Simulation summary

BaSrHfPbO6 (F-43m) (constrained to the BaSrHfTiO6 lattice) was studied in r2SCAN meta-GGA, where its ⟨dNN⟩ equals 2.168 Å and its average distance from the Pb site to its 6 nearest neighbors equals 2.059 Å.
Within Stillinger-Weber (force field), zinc sulfide (ZnS) (P3m1) (-2% equibiaxial strain in (0001)) is found to have an energy relative to the unstrained structure of 6.642 meV atom⁻¹ and an average in-plane normal stress (+ tensile, − compressive) of -3.098 GPa.
A two-dimensional crystal of SnSeTe was studied in GGA-PBEsol, where its electronic DOS in a window of about ±0.2 eV centered on the Fermi energy equals 0.401 states/eV per atom.
Within GGA-PBE, α-zirconium monosilicide is found to have an atomic volume of 17.8 Å³ per atom. Experimentally, ZrSi (Pnma) has a volume of 17.41 Å³/atom (diffraction).
MnFe (P4/mmm) (constrained to the MnGa lattice) was studied in LDA (VWN), where its electronic DOS in a window of about ±0.2 eV centered on the Fermi energy equals 2.300 states/eV per atom, its ⟨vF⟩ equals 2.057 10⁵ m/s, its spin polarisation near the Fermi level equals 7.74 % and its largest on-site spin moment equals 2.098 Bohr magnetons.
2H-copper scandium oxide was studied in PET-OMAD-S (machine-learned potential), where its atomic volume equals 12.5 Å³ per atom. In experiments on it, the volume is 12.79 Å³/atom (250 K, diffraction).
Cd4STe3 (Pmm2) was studied in PBEsol+D3, where its transverse acoustic velocity vT in polycrystalline form equals 1.450 km/s and its elastic Debye temperature θD equals 155.6 K.
Within GW (G0W0@PBE), GeSi3O8 (Cmmm) is found to have a calculated minimum direct energy gap of 6.632 eV.
Within RPBE, WC-type molybdenum monocarbide is found to have an electronic DOS in a window of about ±0.2 eV centered on the Fermi energy of 0.220 states/eV per atom and a ⟨vF⟩ of 5.448 10⁵ m/s.
CrCTe (Pmn21) was studied in GGA-PBE, where its atomic volume equals 15.4 Å³ per atom.
Ga3PAs2 (Imm2) was studied in GGA-PBE, where its formation enthalpy equals -0.36 eV/atom.
Hf2Ta5C7 (I4/mmm) (under uniaxial strain of +2% in the [110] direction) was studied in GGA-PBE, where its calculated energy gap equals 0.00 eV.
Within r2SCAN meta-GGA, SnGeSiO6 (P2) (remark: doubtful: it includes the strain energy of another functional's geometry) is found to have a formation enthalpy of -2.03 eV/atom.
CdPbPCl (P3m1) was studied in DFT-LDA, where its formation enthalpy equals -0.20 eV/atom.
rock-salt InN (Fm-3m) (on the lattice of HfN) was studied in GGA-PBE, where its polycrystalline Poisson's ratio ν (Hill average) equals 0.285, its longitudinal sound velocity vl (polycrystalline) equals 6.938 km/s, its transverse acoustic velocity vT in polycrystalline form equals 3.804 km/s and its elastic Debye temperature θD equals 557.0 K. As measured, unstrained InN (P63mc) has a Debye temperature of 660 K (298 K).
Within PW91, Pb2CdSeTe2 (I4mm) (+3% biaxial strain in the (001) plane, other dimensions held) is found to have a calculated energy gap of 0.00 eV.
Within MACE-MPA-0 (machine-learned potential), TaNi3GeSi3 (Pm) (remark: doubtful: it relaxed to a cell whose proportions differ from the given one's by over 8%) is found to have an atomic volume of 13.7 Å³ per atom.
tungsten carbide (WC) (P6_3mc) (+1% equibiaxial strain in (0001)) was studied in GGA-PBEsol, where its energy relative to the unstrained structure equals 1.298 meV atom⁻¹ and its average in-plane normal stress (+ tensile, − compressive) equals 1.894 GPa.
Mg2Zn3Se5 (R3m) was studied in MACE-MPA-0 (machine-learned potential), where its atomic volume equals 25.2 Å³ per atom.
Within GGA-PBEsol, ScGa2AlN4 (P-42m) (under 16 GPa) is found to have a volume strain εV of -7.435 %.
Lu6ZnInC2 (P4/mmm) was studied in GGA-PBEsol, where its crystallographic density Dx equals 10.01 g/cc, its ⟨dNN⟩ equals 2.545 Å, its unit cell dimension a equals 4.699 Å, its unit-cell parameter c equals 9.424 Å and its average distance from the In site to its 12 nearest neighbors equals 3.336 Å.
WMoSeSTe2 (P3m1) was studied in DFT-LDA, where its calculated minimum direct energy gap equals 0.890 eV.
CdAg3 (I4/mmm) was studied in GGA-PBE, where its electronic DOS in a window of about ±0.2 eV centered on the Fermi energy equals 0.261 states/eV per atom and its ⟨vF⟩ equals 14.04 10⁵ m/s.
Within GGA-PBEsol, In2Ga2SbBi3 (Pm) (-3.6% equibiaxial strain in (001)) is found to have an atomic volume of 26.4 Å³ per atom.
A two-dimensional crystal of bismuth sulfide (Bi2S3) was studied in LDA (VWN), where its calculated energy gap equals 1.40 eV.
MoPtNiAl3 (Amm2) was studied in PET-OMat-S (machine-learned potential), where its bulk modulus B equals 167 GPa.
Y2Al2GeSi (C2/m) was studied in GGA-PBE, where its calculated energy gap equals 0.00 eV.
Within GGA-PBEsol, ScAu2 (I4/mmm) is found to have an atomic volume of 17.8 Å³ per atom.
Within GGA-PBE, Ca2TiMnO6 (P4/mmm) (remark: not the ground state) is found to have a net magnetic moment μ of 0.30 μB/atom.
Within GGA-PBEsol, GaAl2As2P (P3m1) is found to have an elastic Debye temperature θD of 395.0 K.
K3Cl2I (P-6m2) was studied in GGA-PBE, where its hole conductivity effective mass (directional harmonic mean) equals 0.997 m₀.
Within PET-OMat-S (machine-learned potential), full-Heusler MnCo2Ge (remark: without LO-TO splitting) is found to have a highest Γ-point phonon frequency of 265 cm^-1.